Calculated properties

Compound, Symmetry, Case, Functional, Theoretical band gap [eV], measured
C54 TiSi2, Fddd, +1.2% [001] uniaxial strain, HSE06, 0.00, "unstrained TiSi2 (face-centred orthorhombic, Fddd): band gap 0 eV (a metal, no gap)"
ZnHf4InC2, P-6m2, on the lattice of MgHf4InC2, SCAN+rVV10, 0.00, -
CuPt-ordered InAlP2, R3m, -, evGW0@r2SCAN, 2.14, "Al0.5In0.5P (alloy, F-43m): smallest direct gap 2.69 eV (film, 5 K)"
monoclinic C1 N1 Nb1 Zr2, C2, -, r²SCAN, 0.00, -
orthorhombic Be1 Hg3 S2 Se2, Fmm2, -, evGW0@PBEsol, 0.75, -
orthorhombic Al1 Pt5, Cmmm, -, PBEsol, 0.00, -
cubic Fe4 Ru1 Ta1, F-43m, -, PBEsol+SOC, 0.00, -
monoclinic At4 Cd1 Zn1, P2/m, -, LDA (VWN), 1.05, -
orthorhombic Be1 Hg2 Se2 Te1, Cmc21, -, HSE06, 1.15, -
orthorhombic Cu1 Rb1 S1, Cmcm, -, r2SCANh, 2.62, -
Ca6ZrSe8, Fm-3m, -2.25% biaxial strain in the (001) plane, HSE06, 2.48, -
orthorhombic Al3 Rh1 Ru2, Cmmm, -, rSCAN, 0.00, -